Cu2PbO2 in C2/c was studied in DFT (PBEsol), where its average volume per atom equals 14.6 A^3/atom. Experimentally, Cu2PbO2 (C2/c) has a volume of 15.08 Å³/atom (diffraction).
Within DFT (r2SCAN), LaCu2InO4 in P-3m1 (-3% biaxial strain in the (0001) plane) (remark: without LO-TO splitting) is found to have a highest Γ-point phonon frequency of 714 cm-1.
Within DFT (PBEsol), Ca2NiSbO6 in Fm-3m (remark: doubtful: the average over energy may be far from the value at the Fermi level itself, and can even change the other way) is found to have a density of states within about 0.4 eV of the Fermi energy of 0.164 states/eV per atom.
Within DFT (r2SCAN), NbRh2Al3 in P4/mmm (+2% biaxial strain in the (001) plane) is found to have a lowest q = 0 optical phonon frequency ν_opt (minus sign if imaginary) of 112.2 cm-1.
Within GFN1-xTB (tight binding), GaAlAs₂ in No. 25 is found to have an average volume per atom of 22.8 A^3/atom.
Within DFT (r2SCAN), lithium metatitanate in No. 65 is found to have a theoretical smallest valence-to-conduction band gap at the same k-point of 3.320 eV.
Within B3LYP, Pb₅SnTe₆ in No. 12 is found to have a theoretical energy band gap of 1.42 eV.
Within LDA+SOC, 4H-copper is found to have a lowest q = 0 optical phonon frequency ν_opt (minus sign if imaginary) of 85.24 cm-1.
Within PET-OMat-S (machine-learned potential), Y4InAl in P-6m2 is found to have an elastic tensor component C44 of 31.55 GPa, a Hill-averaged Poisson ratio of 0.283, a vL (polycrystal) of 4.207 km s⁻¹, a vt (polycrystal) of 2.313 km s⁻¹ and a Debye temperature from elastic constants of 254.4 K.
Within DFT (r2SCAN), Cu₃AsS₄ in No. 215 (+2% (111) biaxial strain) is found to have a density of states within about 0.2 eV of the Fermi energy of 0.323 states/eV per atom, a ΔE vs. the undeformed cell of 6.566 meV/atom and a mean in-plane stress (negative in compression) of 2.678 GPa.
PdNiAuIn in No. 47 was studied in hybrid DFT (HSE06), where its density of states within about 0.2 eV of the Fermi energy equals 0.174 states/eV per atom, its Voigt–Reuss–Hill shear modulus equals 60.88 GPa, its Hill-averaged Young's modulus equals 161.2 GPa, its Hill-averaged Poisson ratio equals 0.324, its vL (polycrystal) equals 4.285 km s⁻¹ and its vt (polycrystal) equals 2.189 km s⁻¹.
Within DFT (PBEsol), CsRbLi₂Br₂Cl₂ in No. 38 (remark: doubtful) is found to have an orientationally averaged effective hole mass (harmonic average) of 2.391 m_e.
Within PBEsol+DMFT, D019 WCo₃ (+3% (101̄0) biaxial strain) is found to have a theoretical energy band gap of 0.00 eV.
PdAl₂ in No. 189 was studied in AM05, where its density of states within about 0.2 eV of the Fermi energy equals 0.334 states/eV per atom.
Within PET-MAD-S 1.6 (machine-learned potential), Cu₂STe in No. 122 is found to have an elastic tensor component C44 of 12.82 GPa and a Hill-averaged Poisson ratio of 0.443.
Pd4InGaAl4 in C2/m (-3% uniaxial strain along [001], other dimensions held) was studied in CHGNet 0.3.0 (machine-learned potential) (remark: doubtful: it relaxed to a cell whose proportions differ from the given one's by over 8%), where its ΔE vs. the undeformed cell equals 5.723 meV/atom and its uniaxial stress (tension positive) equals -3.591 GPa.
wurtzite magnesium selenide in No. 186 was studied in PET-OMAD-S (machine-learned potential), where its Tr(κL)/3 at room temperature equals 11.93 W/m-K, its κL perpendicular to c at room temperature equals 11.49 W/m-K, its c-axis κ_lat at room temperature equals 12.82 W/m-K and its average lattice thermal conductivity of the isotopically pure crystal at room temperature equals 12.52 W/m-K.
Within DFT (r2SCAN), AgMn₂AlO₄ in No. 121 (remark: not the ground state) is found to have a net spin moment of 1.25 μB/atom.
Y₂TeSe in No. 99 was studied in WC, where its density of states within about 0.2 eV of the Fermi energy equals 0.481 states/eV per atom and its average band velocity magnitude at EF equals 5.572 10⁵ m/s.
Sr₂Hf₃O₈ in No. 12 was studied in DFT (r2SCAN), where its average volume per atom equals 15.2 A^3/atom.
Within DFT (r2SCAN), TiHg in No. 129 is found to have a density ρ of 10.86 g/cm³, an avg. NN distance rNN of 2.894 Å, a lattice constant a of 2.947 Å, a lattice constant c of 8.754 Å and a mean bond length between the Hg site and its 12 nearest neighbours of 3.062 Å.
TiNi2In in Fm-3m was studied in DFT (LDA), where its density of states within about 0.2 eV of the Fermi energy equals 0.842 states/eV per atom and its average band velocity magnitude at EF equals 2.800 10⁵ m/s.
Within SevenNet-0 (machine-learned potential), Mg2PbO4 in Fd-3m is found to have an average volume per atom of 12.5 A^3/atom.
NbAl₂Mn₃ in No. 123 was studied in PET-OMat-S (machine-learned potential), where its lowest q = 0 optical phonon frequency ν_opt (minus sign if imaginary) equals 128.4 cm-1.